- rhombohedral Ga7P4Sb3 (R3m): hybrid DFT (HSE06) calculated E_gap 0.28 eV
- Ba2ZrSnO6 (I4/m): DD-PBE0 calculated E_gap 6.53 eV; vs experimental value: BaZr0.5Sn0.5O3 (alloy, Pm-3m): band gap = 4.2 eV (UV-vis diffuse reflectance at room temperature)
- cubic Cr2Pt (Fd-3m): hybrid DFT (HSE06) calculated E_gap 0.00 eV
- orthorhombic TiGeO4 (Cmmm), -0.75% uniaxial strain parallel to [001]: hybrid DFT (HSE06) calculated E_gap 2.90 eV
- hexagonal LiRh (P-6m2): hybrid DFT (HSE06) calculated E_gap 0.00 eV; vs experimental value: band gap = 0 eV (a metal, no gap)
- FePtNi10 (C2/m), -2.4% uniaxial strain along [010], other dimensions held: HISS calculated E_gap 0.00 eV
- hexagonal CaAuP (P6_3/mmc): rSCAN calculated E_gap 0.00 eV
- monoclinic InAl3Sb2As2 (Cm): hybrid DFT (HSE06) calculated E_gap 0.60 eV
- PdNiSn4 (P4/mmm), at 2 GPa: HSEsol calculated E_gap 0.00 eV
- HfS2 (R-3m), +1% uniaxial strain along [0001], other dimensions held: evGW0@PBEsol (remark: doubtful: the step to a band edge, which was taken from another method's bands, may not hold here) calculated E_gap 2.06 eV; vs experimental value: unstrained HfS2 (1T, CdI2-type, P-3m1): band gap = 1.99 eV (300 K, optical absorption)
- Sr2Rh2GeSi (P4mm): hybrid DFT (HSE06) calculated E_gap 0.00 eV
- tetragonal NaCd2AlS4 (I-42m): hybrid DFT (HSE06) calculated E_gap 3.07 eV